DFT results

[r²SCAN] TiV₂Co₉ [P3̄m1]: maximum atomic magnetic moment μ_max = 1.26 μB, Js = 0.57 T, magnitude of the spin polarisation of the Fermi-level density of states = 93 %
[r²SCAN] Cr₂Ge [I4/mcm]: maximum atomic magnetic moment μ_max = 3.19 μB, Js = 0.00 T, magnitude of the spin polarisation of the Fermi-level density of states = 0.00 %, magnetic energy difference ΔE = E_other − EFM (lowest-energy other order) = -405 meV per magnetic atom
[r²SCAN] VCr2C2 [Cmcm]: maximum atomic magnetic moment μ_max = 1.83 μB, Js = 0.00 T, magnitude of the spin polarisation of the Fermi-level density of states = 0.00 %, magnetic energy difference ΔE = E_other − EFM (lowest-energy other order) = -117 meV per magnetic atom
[HSE] Cd6BeCoCr16S32 [P3m1] (remark: the magnetic order is undecided): maximum atomic magnetic moment μ_max = 2.93 μB, Js = 0.50 T, magnetic energy difference ΔE = E_other − EFM (lowest-energy other order) = -14 meV per magnetic atom
[r2SCAN+rVV10] YbSiBr₆ [P1] (remark: the magnetic order is undecided): maximum atomic magnetic moment μ_max = 0.49 μB, Js = 0.02 T, magnitude of the spin polarisation of the Fermi-level density of states = 100 %, magnetic energy difference ΔE = E_other − EFM (lowest-energy other order) = 0.0 meV per magnetic atom
[HSE06+D3] RuNbO5 [P-1]: maximum atomic magnetic moment μ_max = 1.32 μB, Js = 0.00 T, magnetic energy difference ΔE = E_other − EFM (lowest-energy other order) = -243 meV per magnetic atom
[r²SCAN] MnHf₂TaN₅ [Cmc2₁]: maximum atomic magnetic moment μ_max = 3.64 μB, Js = 0.00 T, magnitude of the spin polarisation of the Fermi-level density of states = 0.00 %, magnetic energy difference ΔE = E_other − EFM (lowest-energy other order) = -11 meV per magnetic atom
[r²SCAN] TaMn₂GeC₂ [P6₃/mmc]: maximum atomic magnetic moment μ_max = 2.70 μB, Js = 0.00 T, magnitude of the spin polarisation of the Fermi-level density of states = 0.00 %, magnetic energy difference ΔE = E_other − EFM (lowest-energy other order) = -23 meV per magnetic atom
[r2SCAN+U+rVV10] LiV₂OF₇ [C2/m]: maximum atomic magnetic moment μ_max = 0.72 μB, Js = 0.00 T, magnetic energy difference ΔE = E_other − EFM (lowest-energy other order) = -63 meV per magnetic atom
[r²SCAN] NaFeCr₄S₈ [F4̄3m]: maximum atomic magnetic moment μ_max = 3.59 μB, Js = 0.31 T, magnetic energy difference ΔE = E_other − EFM (lowest-energy other order) = -92 meV per magnetic atom
[HSEsol] CuZnMnGaO4 [I-4] (remark: the magnetic order is undecided): maximum atomic magnetic moment μ_max = 4.02 μB, Js = 0.61 T, magnetic energy difference ΔE = E_other − EFM (lowest-energy other order) = 0.0 meV per magnetic atom
[r2SCAN+U] Li2NiMn2AlO8 [P21]: maximum atomic magnetic moment μ_max = 2.62 μB, Js = 0.00 T, magnetic energy difference ΔE = E_other − EFM (lowest-energy other order) = -13 meV per magnetic atom
[r2SCAN+rVV10] Cr2WSe5 [P3m1] (remark: the magnetic order is undecided): maximum atomic magnetic moment μ_max = 2.87 μB, Js = 0.43 T, magnetic energy difference ΔE = E_other − EFM (lowest-energy other order) = 0.0 meV per magnetic atom
[r2SCAN+U] CuO [P4₂/m]: maximum atomic magnetic moment μ_max = 0.66 μB, Js = 0.00 T, magnetic energy difference ΔE = E_other − EFM (lowest-energy other order) = -34 meV per magnetic atom; vs expt.: CuO (C2/c): ordered moment = 0.65 μB (for Cu)
[r²SCAN] Cu₁₁V₄O₁₆ [P4̄m2] (remark: the magnetic order is undecided): maximum atomic magnetic moment μ_max = 0.10 μB, Js = 0.03 T, magnitude of the spin polarisation of the Fermi-level density of states = 91 %, magnetic energy difference ΔE = E_other − EFM (lowest-energy other order) = 3 meV per magnetic atom
[r2SCAN+rVV10] YCr₂As₃ [P6₃/mcm]: maximum atomic magnetic moment μ_max = 3.10 μB, Js = 0.61 T, magnitude of the spin polarisation of the Fermi-level density of states = 58 %, magnetic energy difference ΔE = E_other − EFM (lowest-energy other order) = 23 meV per magnetic atom
[r²SCAN] Ti6Mo2Ge [R-3] (remark: the magnetic order is undecided): maximum atomic magnetic moment μ_max = 0.41 μB, Js = 0.24 T, magnitude of the spin polarisation of the Fermi-level density of states = 14 %, magnetic energy difference ΔE = E_other − EFM (lowest-energy other order) = 1 meV per magnetic atom
[r²SCAN] hexagonal Mn₂P (remark: the magnetic order is undecided): maximum atomic magnetic moment μ_max = 3.47 μB, Js = 1.29 T, magnitude of the spin polarisation of the Fermi-level density of states = 33 %, magnetic energy difference ΔE = E_other − EFM (lowest-energy other order) = -26 meV per magnetic atom; vs expt.: ordered moment = 0.84 μB (powder, for Mn, neutron diffraction)
[HSE] MnPdCl6 [R-3]: maximum atomic magnetic moment μ_max = 4.46 μB, Js = 0.00 T, magnetic energy difference ΔE = E_other − EFM (lowest-energy other order) = -10 meV per magnetic atom
[r2SCAN+rVV10] YZr₂Te₃ [Amm2] (remark: the magnetic order is undecided): maximum atomic magnetic moment μ_max = 0.18 μB, Js = 0.06 T, magnitude of the spin polarisation of the Fermi-level density of states = 5 %, magnetic energy difference ΔE = E_other − EFM (lowest-energy other order) = 3 meV per magnetic atom
[HSE] LiMnRhO₄ [P4₁22]: maximum atomic magnetic moment μ_max = 2.65 μB, Js = 0.00 T, magnetic energy difference ΔE = E_other − EFM (lowest-energy other order) = -5 meV per magnetic atom
[r2SCAN+U] CaCu₅O₆ [P4₂/mmc]: maximum atomic magnetic moment μ_max = 0.65 μB, Js = 0.00 T, magnetic energy difference ΔE = E_other − EFM (lowest-energy other order) = -101 meV per magnetic atom
[r2SCAN+rVV10] CrFe₃As₃ [C2/m] (remark: the magnetic order is undecided): maximum atomic magnetic moment μ_max = 2.96 μB, Js = 0.26 T, magnitude of the spin polarisation of the Fermi-level density of states = 9 %, magnetic energy difference ΔE = E_other − EFM (lowest-energy other order) = -62 meV per magnetic atom
[r2SCAN+rVV10] VMn₂Bi₃ [R3̄c] (remark: the magnetic order is undecided): maximum atomic magnetic moment μ_max = 4.09 μB, Js = 0.84 T, magnitude of the spin polarisation of the Fermi-level density of states = 78 %, magnetic energy difference ΔE = E_other − EFM (lowest-energy other order) = 1 meV per magnetic atom
[r²SCAN] Ta₃Fe₂Si [Pm]: maximum atomic magnetic moment μ_max = 2.40 μB, Js = 0.01 T, magnitude of the spin polarisation of the Fermi-level density of states = 1 %, magnetic energy difference ΔE = E_other − EFM (lowest-energy other order) = -25 meV per magnetic atom
[r2SCAN+rVV10] ScNbOSe₃ [P1̄] (remark: the magnetic order is undecided): maximum atomic magnetic moment μ_max = 0.55 μB, Js = 0.06 T, magnitude of the spin polarisation of the Fermi-level density of states = 41 %, magnetic energy difference ΔE = E_other − EFM (lowest-energy other order) = 0.0 meV per magnetic atom
[r²SCAN] LiScMg2Cr4Si4 [Pm]: maximum atomic magnetic moment μ_max = 3.27 μB, Js = 0.86 T, magnitude of the spin polarisation of the Fermi-level density of states = 11 %, magnetic energy difference ΔE = E_other − EFM (lowest-energy other order) = 5 meV per magnetic atom
[r²SCAN] CrRhPt₂ [P4/mmm] (remark: the magnetic order is undecided): maximum atomic magnetic moment μ_max = 2.90 μB, Js = 0.48 T, magnitude of the spin polarisation of the Fermi-level density of states = 39 %
[r²SCAN] Co₃GaGe₂ [P6/mmm]: maximum atomic magnetic moment μ_max = 0.92 μB, Js = 0.00 T, magnitude of the spin polarisation of the Fermi-level density of states = 0.00 %, magnetic energy difference ΔE = E_other − EFM (lowest-energy other order) = -18 meV per magnetic atom
[r2SCAN+rVV10] CrSeI [I4₁md]: maximum atomic magnetic moment μ_max = 2.98 μB, Js = 0.45 T, magnetic energy difference ΔE = E_other − EFM (lowest-energy other order) = 22 meV per magnetic atom
[r2SCAN+U+rVV10] CrMoF₇ [P1̄] (remark: the magnetic order is undecided): maximum atomic magnetic moment μ_max = 2.40 μB, Js = 0.00 T, magnetic energy difference ΔE = E_other − EFM (lowest-energy other order) = -4 meV per magnetic atom
[HSEsol] Fr₂InCmCl₆ [Fm3̄m] (remark: the magnetic order is undecided): maximum atomic magnetic moment μ_max = 6.67 μB, Js = 0.22 T, magnetic energy difference ΔE = E_other − EFM (lowest-energy other order) = 0.0 meV per magnetic atom